When bulk MgO (rock-salt, Fm-3m) is measured, the band gap is 7.8 eV (approximate). Calculations on a (110) slab of zinc blende magnesium oxide (6.4 Å film) with DFT-LDA yield a calculated band gap of 2.91 eV.
Calculations on a (100) slab of Ir2Si2Y in I4/mmm, #139 (6.0 Å film) with DFT (PBE) (remark: doubtful) yield a density of states within about 0.2 eV of the Fermi level of 0.485 states/eV per atom.
Experiment gives CdTe (F-43m) an electron affinity of 4.28 eV. With revPBE+D3(BJ), we obtain for a (110) slab of cadmium telluride (7.0 Å film) an electron affinity of 3.65 eV.
With r2SCAN meta-GGA, we obtain for a carbon substitutional on nitrogen (C_N) in willemite-II silicon nitride (1 in 16) a substitution energy of 3.19 eV.
With MACE-MPA-0+D3(BJ) (machine-learned potential), we obtain for a 2D slab of ordered Hf0.8Zr0.2S2 in C2/m, #12 (2 layers) a cleavage energy of 0.38 J/m².
As measured, HO3PSn (Cc) has a volume of 14.62 Å³/atom (295 K, diffraction). With rev-vdW-DF2, we obtain for HO3PSn in Cc, #9 a volume of 14.1 Å³ per atom.
Calculations on a sheet of MoPI in P63mc (2 layers) with r2SCAN+D3(BJ) yield a density of states within about 0.2 eV of the Fermi level of 0.489 states/eV per atom.
Calculations on a (100) slab of NiSi2Zr in Pmn2_1, #31 (9.6 Å film) with DFT (PBEsol) yield a surface energy of 1.58 J/m².
Calculations on a (010) slab of ordered Sb2Se1.5Te1.5 in C2/m, #12 (6.2 Å film) with DFT (PBEsol) yield an electron affinity of 4.74 eV.
Calculations on Al2InO6Sc in P-3m1, #164 with SevenNet-l3i5 (machine-learned potential) yield a volume of 10.9 Å³ per atom.
Calculations on GeMg4O8Zr in I-4, #82 with r2SCAN meta-GGA (remark: doubtful) yield a hole mass (harmonic mean over directions) of 3.019 m_e.
Calculations on neutral zirconium on the hafnium site (Zr_Hf) (site 1 of 2) in ordered Hf0.75Zr0.25O2 in Pmm2, #25 (48-atom cell) with AM05 yield a calculated widest gap near the Fermi level of 4.350 eV and a calculated gap between filled and empty levels of 4.350 eV.
Calculations on a selenium substitutional on phosphorus (Se_P) (site 2 of 6) in ordered In0.5Ga0.5P in Cm, #8 (1 in 18) with MACE-MPA-0 (machine-learned potential) yield a substitution energy of 0.01 eV.
Calculations on a (11-20) slab of ordered Sc0.75Al0.25N in R-3m, #166 (4.6 Å film) with r2SCAN meta-GGA yield an electron affinity of 3.18 eV.
Calculations on CoNi2Si6 in Immm, #71 with DFT (PBE) yield a calculated band gap of 0.00 eV.
With SCAN, we obtain for a neutral Sb vacancy in a sheet of BiSbTe3 (20-atom cell, from the pure elements) (remark: doubtful: it includes the strain energy of another functional's geometry) a formation energy of 1.55 eV.